Simulation summary

Crystal, Space group, Case, Functional, Remark, Result, measured
Sn5Si2Ge3, R3m, -, GFN1-xTB (tight binding), -, volume per atom 28.2 A^3/atom, -
thortveitite (Sc2Si2O7), C2/m, "(110) surface, 10.1 Å film", DFT (LDA), -, calculated E_g 4.13 eV, -
L10 NiCu(101) surface, P4/mmm, 8.0 Å film, DFT (LDA), -, surface energy γ 2.13 J m-2, -
BaCu2O2, I41/amd, -, DFT-PBEsol, -, D_calc 6.038 g/cm3; average nearest-neighbour interatomic distance 1.986 Å; unit-cell parameter a 5.695 Å; c lattice constant 10.05 Å; mean interatomic distance between barium and its 6 nearest neighbouring atoms 2.776 Å, "a = 5.722, c = 10.064 Å (diffraction)"
tetragonal PbTiO3, P4mm, "Bi substituting for Ti, 1 in 6", DFT-PBE, -, total magnetic moment per cell 1 μB; maximum spin magnetic moment on a single atom 0.231 μB, -
GeSi5, P21/m, -, DFT-HSE06, -, calculated E_g 1.15 eV, -
Si2CGe, P3m1, -, DFT-PBE, -, density of electronic states g(E) within roughly 0.2 eV on either side of the Fermi level 0.199 states/eV per atom, -
MoSTe, R3m, -, PET-OMAD-S+D3(BJ) (machine-learned potential), -, volume per atom 19.2 A^3/atom, -
BaB2S4, Cc, -, optB88-vdW, -, calculated largest spacing between adjacent energy levels near the Fermi level 2.636 eV; calculated ε(lowest unoccupied) − ε(highest occupied) 2.636 eV, -
BaAg4Sb2, R-3m, "neutral Ag vacancy (7-fold site), 28-atom cell", DFT-PBEsol, -, average outward displacement of the defect's nearest neighbors -0.167 Å; max. displacement of host atoms 0.257 Å, -
WMoS2Se2, Cm, -, GLLB-SC, -, hole effective mass (harmonic mean over directions) 0.899 m_e, -
LaHg, P4/mmm, under +3% of biaxial strain in the (001) plane, DFT-r2SCAN, -, density of electronic states g(E) within roughly 0.4 eV on either side of the Fermi level 1.105 states/eV per atom, -
3R-tungsten disulfide, -, "isolated sheet, 3 layers", revTPSS, doubtful, electron affinity (EA) 4.01 eV, -
Ga2AlP2As, P3m1, -, PET-MAD-S 1.6 (machine-learned potential), -, Hill shear modulus 45.73 GPa; VRH-averaged elastic modulus E 113.8 GPa; elastic modulus C11 143.3 GPa; elastic modulus C12 43.62 GPa; elastic modulus C13 34.57 GPa; elastic modulus C33 155.2 GPa, -
defect chalcopyrite CdGa2Se4, I-4, under -0.5% of biaxial strain in the (001) plane, DFT-PBE, -, calculated largest spacing between adjacent energy levels near the Fermi level 1.334 eV; calculated ε(lowest unoccupied) − ε(highest occupied) 1.334 eV, "unstrained CdGa2Se4 (I-4): band gap 2.43 eV (single crystal, photoelectric measurements)"
SnPtS2Se2, Pm, "isolated sheet, 1 layer", MACE-MPA-0+D3(BJ) (machine-learned potential), -, E_form -0.32 eV/atom, -